Computed values

1. silicon ditelluride (SiTe₂) (space group P2₁/c, No. 14): HSE06+D3(BJ) theoretical band gap 1.38 eV
2. RbIn₂GaI₄ (space group P2/m, No. 10): MN15 theoretical band gap 3.25 eV
3. C₁₈H₁₀Cl₂O₂S₂ (space group P-1, No. 2), under uniaxial strain of +0.75% in the [100] direction: DD-PBE0 theoretical band gap 2.93 eV [expt.: unstrained C18H10Cl2O2S2 (P-1): optical gap = 2.08 eV (295 K, optical spectroscopy)]
4. KScSiSe2S2 (space group P21), on the lattice of KYSiSe2S2: DFT-HSE06 theoretical band gap 2.95 eV
5. MgAg₅Al₄ (space group P4/mmm, No. 123), in the MgPd₅Al₄ lattice: HSE12s theoretical band gap 0.00 eV
6. HfMo2Si2C5 (space group P3m1): revTPSS theoretical band gap 0.00 eV
7. TiSn₂Se₃S₃ (space group R3, No. 146), in the HfSn₂Se₃S₃ lattice: rev-vdW-DF2 (remark: doubtful: the gap is so narrow that the bands may be crossed or inverted) theoretical band gap 0.02 eV
8. C₁₀H₅ClSe₃ (space group P-1, No. 2): rVV10 theoretical band gap 0.54 eV
9. NiAgAu₂In₂ (space group P3m1, No. 156): HSEsol theoretical band gap 0.00 eV
10. NaTl₂TaSe₄ (space group I-42m, No. 121): DFT-HSE06 theoretical band gap 2.44 eV
11. CsHgNO₃Cl₂ (space group P6₃/mmc, No. 194): mTASK theoretical band gap 4.38 eV [expt.: band gap = 3.1 eV]
12. SrCaSnGeSe₄ (space group P2/m, No. 10): DFT-HSE06 (remark: doubtful: the cells may differ in a second way, such as a distortion that only some of them made, so their differences needn't come from the stated change) theoretical band gap 1.37 eV
13. In₇P₅As₂ (space group I-4m2, No. 119): B1WC (remark: doubtful: the k-mesh, or the interpolation on it, may be too coarse) theoretical band gap 0.87 eV
14. Y2SiGe (space group Amm2): HSE12 theoretical band gap 0.00 eV
15. TaIr (space group Cmcm, No. 63): HSE03 theoretical band gap 0.00 eV
16. thallium arsenic selenide (Tl₃AsSe₃) (space group R3m, No. 160), under uniaxial strain of +0.75% in the [1-100] direction: TPSS theoretical band gap 0.60 eV [expt.: unstrained Tl3AsSe3 (R3m): band gap = 1.3 eV]
17. COSe (space group R3m, No. 160), at p = 4 GPa: rSCAN theoretical band gap 3.71 eV
18. HfTa₃Si₂Ge₂ (space group Pm, No. 6): rev-vdW-DF2 theoretical band gap 0.00 eV
19. ramsdellite-type titania, ε_biax = +1% in the (100) plane: DFT (LDA) theoretical band gap 2.41 eV [expt.: unstrained TiO2 (tetragonal): band gap = 3.1 eV]
20. Ru₂Ni₃Al₃Si₂ (space group Amm2, No. 38), ε_biax = +2% in the (001) plane: HISS theoretical band gap 0.00 eV
21. PdSiS₂Se (space group C2/m, No. 12): HSE12s theoretical band gap 2.27 eV
22. BaSiP₂O₈ (space group C2/m, No. 12), ε_biax = -0.8% in the (001) plane: DFT-HSE06 theoretical band gap 7.44 eV
23. MgCd3SeTe3 (space group P3m1), -1.2% biaxial strain in the (0001) plane: DFT-HSE06 theoretical band gap 1.42 eV
24. Cs2AuBi (space group Cmcm): M11 theoretical band gap 5.04 eV
25. BaSc4Ga5 (space group P4/mmm): DFT-HSE06 theoretical band gap 0.00 eV
26. C8H2I4O4 (space group C2/m), at 4.5 GPa: HSE06+D3 theoretical band gap 2.66 eV
27. Fe₄Cu₃Pt₂ (space group Imm2, No. 44): DFT-HSE06 theoretical band gap 0.00 eV
28. AuCu3 (space group I4/mmm), +4.5% uniaxial strain along [001], other dimensions held: HLE17 theoretical band gap 0.00 eV [expt.: unstrained AuCu3 (Fm-3m): band gap = 0 eV (a metal, no gap)]
29. Sr₂BiAsO₂Te₃ (space group Cm, No. 8): DFT-HSE06 theoretical band gap 1.15 eV
30. VPd₇ (space group Fm-3m, No. 225): optB86b-vdW theoretical band gap 0.00 eV
31. C₇H₅NO₅ (space group P-1, No. 2), ε_biax = -1.5% in the (001) plane: N12 theoretical band gap 2.45 eV
32. RbCl3 (space group R-3m), on the lattice of KCl3: GW (G0W0@PBE) theoretical band gap 5.73 eV